Computed values

tetragonal silver indium selenide was studied in DFT-r2SCAN, where its atomic volume equals 28.1 Å^3/atom. When it is measured, the volume is 27.00 Å³/atom (diffraction).
monoclinic Cu6Sn5(132) was studied in DFT-r2SCAN, where its electron work function equals 4.45 eV.
BiSc4Te3 in I4/mmm was studied in r2SCAN+rVV10, where its ρ equals 6.27 g/cm3, its decomposition energy ΔE_d (compound minus competing phases) equals 56 meV atom⁻¹, its cohesive energy equals 4.55 eV/atom and its density of states at the Fermi level equals 0.62 per eV per atom.
Within r2SCAN's harmonic phonons, Na4MgSi2Se6 in C2 is found to have a zero-point renormalization of the band gap at fixed lattice parameters (r2SCAN phonons) of -272 meV and a fixed-cell band-gap renormalisation at room temperature using r2SCAN phonons of -487 meV.
GeMoO2(001) in P-1 was studied in DFT-r2SCAN, where its surface energy γ equals 0.50 J/m2.
Ti2Ni in Fd-3m was studied in DFT (LDA), where its net magnetization equals 0.00 μB per atom.
The (131) surface of CaAu2Si in Cmcm was studied in DFT-r2SCAN, where its electron work function equals 4.03 eV.
Within DFT-r2SCAN, Zr6C2O(012) in Pnnm is found to have a surface energy γ of 2.22 J/m2.
Cd2GeO4 in Pnma was studied in r2SCAN+rVV10, where its ρ equals 5.44 g/cm3, its decomposition energy ΔE_d (compound minus competing phases) equals 91 meV atom⁻¹ and its cohesive energy equals 4.11 eV/atom. Experimentally, it has a density of 6.4 g/cm³ (olivine, direct density measurement).
YNi4Si in Cmmm was studied in DFT-r2SCAN, where its ρ equals 7.32 g/cm3, its decomposition energy ΔE_d (compound minus competing phases) equals -55 meV atom⁻¹, its cohesive energy equals 5.15 eV/atom and its density of states at the Fermi level equals 0.59 per eV per atom.
Within RPBE, Zn3SeS2(010) in Cc is found to have a RPBE ΔE_ads(*H) of 1.65 eV.
The (102) surface of Al2BiAs in I-42d was studied in DFT-r2SCAN (remark: on (102), next to Al and Bi), where its H2 dissociation barrier starting from the gas-phase molecule at the r2SCAN level equals 0.833 eV, its adsorption energy ΔE_ads of H2 dissociated into neighboring fragments, calculated with r2SCAN equals 0.28 eV and its r2SCAN TS energy for H2 dissociation relative to the gas-phase molecule and clean surface equals 0.83 eV.
Within DFT-r2SCAN, Sr3CrN3 in P63/m is found to have a net magnetization of 0.00 μB per atom.
Within RPBE, the (011) surface of Pd2PtP in Pnma is found to have a RPBE ΔE_ads(*H) of -0.15 eV.
The (130) surface of ZrBi2 in Pnnm was studied in DFT-r2SCAN, where its surface energy γ equals 0.77 J/m2.
FeRhSb4 in P-1 was studied in DFT-r2SCAN, where its net magnetization equals 0.00 μB per atom.
MgTa44B90 in C2/m was studied in DFT-r2SCAN, where its E_form equals -0.68 eV/atom.
Within DFT-r2SCAN, Ag4In in I4/m is found to have a ρ of 10.00 g/cm3, a decomposition energy ΔE_d (compound minus competing phases) of 2 meV atom⁻¹, a cohesive energy of 2.82 eV/atom and a density of states at the Fermi level of 0.27 per eV per atom.
Within r2SCAN+rVV10, Ag5Hg4P8Cl5(001) in C2/m is found to have a semi-local DFT electron affinity (EA) of 4.88 eV and an ionisation potential from a semi-local functional of 6.25 eV.
The (10-1) surface of Ca5MnO6 in C2/m was studied in DFT-r2SCAN, where its surface energy γ equals 0.76 J/m2.
Within DFT-r2SCAN, NpAl4 in Imma is found to have an E_form of -0.32 eV/atom.
Interstitial O (O_i) in AgCu2SbTe4 in I-42m was studied in r2SCAN+rVV10, where its binding energy (BE) of one additional O atom equals 0.71 eV, its change in cell volume induced by one extra oxygen atom equals 10.0 Å³ and its change in total cell magnetisation on addition of one oxygen atom equals 0.00 μB.
Within DFT-r2SCAN, Bi4As2Se3 in P-3m1 is found to have a ρ of 7.60 g/cm3, a decomposition energy ΔE_d (compound minus competing phases) of 24 meV atom⁻¹, a cohesive energy of 2.72 eV/atom and a density of states at the Fermi level of 0.09 per eV per atom.
MnIr2 in I4/mmm was studied in DFT-r2SCAN, where its atomic volume equals 13.8 Å^3/atom.
Ba2O(SO4) in P21/c was studied in DFT-HSE06, where its theoretical bandgap equals 4.97 eV.
Within DFT-HSE06, ordered Mg0.8Zn0.2O in Cmc21 is found to have an atomic volume of 11.8 Å^3/atom.
Within DFT-r2SCAN, FeCo2 in P4/mmm is found to have a largest local moment of 3.02 μB, a μ_0M_s of 2.29 T, a Fermi-level spin polarization magnitude of 63 % and a magnetic energy difference ΔE = E_other − E_FM (lowest-energy other order) of 278 meV per magnetic atom.
Within DFT-r2SCAN, ThCoSi2 in Cmcm is found to have an atomic volume of 17.2 Å^3/atom.
La4Rh7Bi6 in Im-3m was studied in DFT-r2SCAN, where its ρ equals 10.94 g/cm3, its decomposition energy ΔE_d (compound minus competing phases) equals 16 meV atom⁻¹, its cohesive energy equals 4.64 eV/atom and its density of states at the Fermi level equals 0.61 per eV per atom.
Within DFT-r2SCAN, Zr5BN4(001) in I4/m (remark: on (001), O next to Zr, H to B and Zr) is found to have a r2SCAN E_act for H2O_ads dissociation of 0.25 eV, an adsorption energy ΔE_ads of H2O dissociated into neighboring fragments, calculated with r2SCAN of -1.68 eV and a r2SCAN TS energy for H2O dissociation relative to the gas-phase molecule and clean surface of -0.507 eV.
TlAs3O8 in C2/c was studied in DFT-HSE06, where its atomic volume equals 14.6 Å^3/atom.
BaOsB(001) in P4/nmm was studied in DFT-r2SCAN (remark: on (001), nearest to Ba), where its adsorption energy ΔE_ads of CH4 dissociated into neighboring fragments, calculated with r2SCAN equals -0.87 eV.